crystal, space group, system, measured, functional, remark, result
ThCu2Si2, I4/mmm, (104) surface, -, DFT-r2SCAN, -, E_vac − EF 3.74 eV
X1-O5SiTb2, -, -, -, DFT-HSE06, -, theoretical density 7.01 g/cc; decomposition energy (negative if stable) 17 meV/atom
AsFe5Y, #129, -, -, DFT-r2SCAN, -, relative area of the most exposed facet family in the Wulff construction 43 %; Wulff shape flatness 1.78; crystal elongation from the Wulff construction 1; equilibrium morphology sphericity 0.87
CoGa2NiTh, #129, -, -, DFT (LDA), -, ΔHf -0.57 eV atom⁻¹
SZr2, #62, -, -, r²SCAN+rVV10, -, ΔHf -1.25 eV atom⁻¹
fcc indium metal, -, -, -, r²SCAN+rVV10, -, magnetization M 0.00 μB/atom
strontium monoxide, #194, -, "SrO (Fm-3m): formation enthalpy = -592 kJ/mol (298 K, Kubaschewski thermochemical tables)", DFT-r2SCAN, -, ΔHf -2.95 eV atom⁻¹
Cs5CuSe12Y6, #189, -, -, r²SCAN+rVV10, -, elastic shear modulus 19 GPa; elastic modulus 48 GPa
C3TiZr2(10-12) surface, #164, -, -, "BEEF-vdW, on RPBE's structures", -, BEEF-vdW hydrogen adsorption energy E_ads -0.61 eV; ΔE_OH* (BEEF-vdW) -0.27 eV; difference in adsorption energies (H minus OH) at the BEEF-vdW level -0.34 eV
O48Ti19V4, #8, -, -, r²SCAN+U, -, theoretical density 4.17 g/cc; decomposition energy (negative if stable) 39 meV/atom
K2PdSb2(021) surface, #63, -, -, r²SCAN+rVV10, -, E_vac − EF 2.96 eV
O16RbSc3Ta2W2, #13, -, -, DFT-HSE06, -, calculated direct gap Eg^dir 5.02 eV; calculated band gap with SOC 4.96 eV; theoretical density 6.59 g/cc; decomposition energy (negative if stable) 28 meV/atom
trimagnesium dinitride, #148, -, "Mg3N2 (anti-bixbyite, Ia-3): band gap = 2.8 eV", DFT-r2SCAN, -, calculated E_gap 0.53 eV
CaGeIr, #129, -, -, DFT-r2SCAN, -, magnetization M 0.00 μB/atom
GeSe3Tb, #14, -, -, r²SCAN+D4, 4f moments left out, magnetization M 0.00 μB/atom
Ba2P7Rh9Sr3, #174, -, -, DFT-r2SCAN, -, magnetization M 0.00 μB/atom